rhombohedral MgS (R3m, No. 160) by PET-OMAD-S (machine-learned potential) → energy per atom referenced to the P63mc structure -1.11 meV/atom
Bi2Te2Se, two-dimensional structure, both in-plane lattice constants changed by +1.6% by MACE-MPA-0 (machine-learned potential) (remark: without LO-TO splitting) → maximum zone-center phonon frequency (no LO-TO splitting) 184 cm-1
trigonal ordered Hg0.5Zn0.5Te (P3m1, No. 156), +1.5% [0001] uniaxial strain, lateral dimensions fixed by PBEsol → strain energy per atom 1.704 meV/atom, uniaxial stress σ (positive in tension) 1.250 GPa
fcc Ti by PET-MAD-S 1.6 (machine-learned potential) → bulk modulus B 86 GPa [measured: Ti (α (hcp), P63/mmc): bulk modulus 105.1 GPa]
tetragonal PtS (P4_2/m, No. 84), at the lattice parameters of PdS by HSE06 → theoretical VBM–CBM gap 1.17 eV [measured: unstrained PtS (P42/mmc): band gap 0.64 eV (thermal gap)]
trigonal TiO2 (P3_221, No. 154), at the lattice parameters of GeO2 by HSE06 → theoretical VBM–CBM gap 5.21 eV [measured: unstrained TiO2 (anatase, I41/amd): band gap 3.23 eV]
cubic HgTe (F-43m, No. 216) by PBEsol → cell volume per atom 34.6 Å^3/atom [measured: volume 33.50 Å³/atom (diffraction)]
rhombohedral PbSnSeTe (R3m, No. 160) by r²SCAN+rVV10+SOC (remark: doubtful: it includes the strain energy of another functional's geometry) → enthalpy of formation -0.39 eV atom⁻¹
tetragonal AlGa2NSb2 (I-4m2, No. 119) by PET-MAD-S 1.6 (machine-learned potential) → VRH shear modulus G 24.12 GPa, aggregate Young's modulus Y (VRH) 64.74 GPa, C11 86.96 GPa, C12 59.04 GPa, C13 55.99 GPa, C33 100.3 GPa
W2MoN3 (Amm2), +1% biaxial strain in the (001) plane by r2SCAN (remark: doubtful) → strain energy per atom 4.938 meV/atom
InFeCrO4 (R3m) by PET-OMat-S (machine-learned potential) → bulk modulus B 144 GPa
tetragonal SnTiPb2O6 (P4/mmm, No. 123), at 15 GPa by PBEsol → harmonic mean of the directional hole effective masses 0.429 m₀
monoclinic CuAuCs2O2 (C2/m, No. 12) by PBEsol → minimum optical phonon frequency ω_min at the Γ point (imaginary modes negative) 30.45 cm-1
tetragonal NbFeSr2O6 (P4/mmm, No. 123) by PBEsol (remark: doubtful) → cell volume per atom 12.2 Å^3/atom
K4ZnBiAs (R3m) by PET-OMAD-S (machine-learned potential) → VRH shear modulus G 3.08 GPa, aggregate Young's modulus Y (VRH) 8.58 GPa, C11 22.00 GPa, C12 8.88 GPa, C13 6.63 GPa, C33 32.70 GPa
ScTlSeTe (R3m) by PBE → harmonic mean of the directional hole effective masses 0.225 m₀